Q: What does r2SCAN meta-GGA give for Ga2TeSe (R3m)?
A: The cell volume per atom is 28.6 Å³ per atom.

Task: estimate the r2SCAN, against HSE06's band edges result for interstitial H in ZnBeTe2 (R3m).
Answer: donor transition level below the conduction band minimum 2.07 eV, defect acceptor level above the valence band edge 0.54 eV, deepest defect transition level, from the nearer of the VBM and CBM 0.54 eV and H⁺ interstitial formation energy at the valence band edge 1.47 eV

Task: estimate the r2SCAN meta-GGA result for Ti3CN (P3_112) (face: (1 1 4)).
Answer: surface energy weighted by Wulff facet area fractions 2.01 J/m2, surface area fraction of the dominant form on the equilibrium crystal shape 95 %, degree of flatness of the equilibrium particle shape 1.05, crystal elongation from the Wulff construction 1, formation energy ΔEf for a 5 nm crystallite -1.109 eV atom⁻¹ and {114} Wulff area fraction 0.0 %

Task: estimate the r2SCAN meta-GGA result for Cu11O3 (Cmme).
Answer: calculated energy band gap 0.00 eV

Q: What does r2SCAN meta-GGA give for Al2Se3 (Cc)?
A: The cell volume per atom is 25.4 Å³ per atom.
In the lab, it shows a volume of 24.63 Å³/atom (diffraction).

Task: estimate the r2SCAN+U result for Ta3TiCu3O11 (R-3c).
Answer: calculated energy band gap 1.66 eV

Q: What does r2SCAN meta-GGA give for TaGe (P4/nmm)?
A: The E_f is -0.17 eV atom⁻¹.

Q: What does r2SCAN meta-GGA give for interstitial H (H_i) in In3Au2 (P6_3/mmc)?
A: The total magnetic moment of the cell with one extra H atom relative to the pristine cell is 0.00 μ_B.

Task: estimate the r2SCAN meta-GGA result for interstitial He in Ca2Pd3O8 (R-3m) (remark: in a cell of 13 atoms).
Answer: single-atom helium binding energy in the host -0.48 eV and effective volume of one added helium atom 2.8 Å3

Q: What does r2SCAN meta-GGA give for Ba3(BO3)P (P63/mmc)?
A: The calculated energy band gap is 1.76 eV.

Task: estimate the the study of doping limits (r2SCAN+rVV10, against HSE06's band edges) result for InGaAs2 (Pna21).
Answer: Fermi-level limit for hole doping, measured upward from the top of the valence band -0.81 eV and n-type doping limit below the conduction band minimum -0.65 eV

Q: What does r2SCAN meta-GGA give for Ba2RbIO6 (R-3)?
A: The separation between the self-trapped electron level and the bottom of the conduction band is 2.42 eV and the self-trapping energy EST for electrons is 0.94 eV.

Task: estimate the r2SCAN meta-GGA result for dolomite-type CaSnB2O6.
Answer: net magnetization 0.00 Bohr magnetons per atom

Q: What does r2SCAN+rVV10 give for ZrCl4 (P2_12_12)?
A: The surface energy weighted by Wulff facet area fractions is 0.15 J/m2, the surface area fraction of the dominant form on the equilibrium crystal shape is 30 %, the degree of flatness of the equilibrium particle shape is 1.37, the crystal elongation from the Wulff construction is 1.48, the Wulff shape sphericity Ψ is 0.87 and the formation energy ΔEf for a 5 nm crystallite is -2.111 eV atom⁻¹.

Q: What does DFT (PBEsol) give for Al5Ru12Zr9Cs2Sb2 (P-4m2)?
A: The cell volume per atom is 19.3 Å³ per atom.

Q: What does HSE06 hybrid DFT give for ZrGe7O16 (P2)?
A: The E_f is -1.87 eV atom⁻¹.